Calculated properties

Q: What does HSEsol give for Ge₇Si (#215)?
A: The theoretical band gap is 0.78 eV.

Task: estimate the HSEsol result for Pd4AuSn (C2/m) (+0.75% uniaxial strain along [001]).
Answer: theoretical band gap 0.00 eV

Q: What does optPBE-vdW give for Zn₇V (#225)?
A: The theoretical band gap is 0.00 eV.

Task: estimate the MS1 result for In7PAs4Sb2 (R3m).
Answer: theoretical band gap 0.00 eV

Q: What does GGA-PBEsol give for Sc₄Si₃GeO₁₄ (#6)?
A: The theoretical band gap is 4.47 eV.

Measurements on VB (Cmcm) find a band gap of 0 eV (metallic, no gap).
Task: estimate the PBEsol+DMFT result for vanadium monoboride (#62).
Answer: theoretical band gap 0.00 eV

Task: estimate the HSE result for Ge3Si3C2 (Pmm2) (at 3 GPa).
Answer: theoretical band gap 0.31 eV

Q: What does DD-RSH-CAM give for InYI₄ (#12)?
A: The theoretical band gap is 2.39 eV.

Task: estimate the HSE result for zinc aluminate spinel (#227).
Answer: theoretical band gap 5.99 eV

Task: estimate the HSE result for TiRbFrCl₆ (#216).
Answer: theoretical band gap 3.67 eV

Q: What does HISS give for SnSrBaS₄ (#40)?
A: The theoretical band gap is 4.23 eV.

Task: estimate the HSE12s result for CaAg5Si (P4/mmm) (on the lattice of CaPd5Si).
Answer: theoretical band gap 0.00 eV

Q: What does LDA (VWN) give for HgGeS (#156) (-1.2% (0001) biaxial strain)?
A: The theoretical band gap is 0.55 eV.

Measurements on TaScBa2O6 (Fm-3m) find a band gap of 4.66 eV (powder, diffuse reflectance).
Q: What does r²SCAN give for double perovskite TaScBa₂O₆?
A: The theoretical band gap is 3.63 eV.

Task: estimate the HSE result for YZnMgSi₂ (#47).
Answer: theoretical band gap 0.00 eV

Q: What does LDA give for YHBr₂ (#194) (+2.4% (0001) biaxial strain)?
A: The theoretical band gap is 3.11 eV.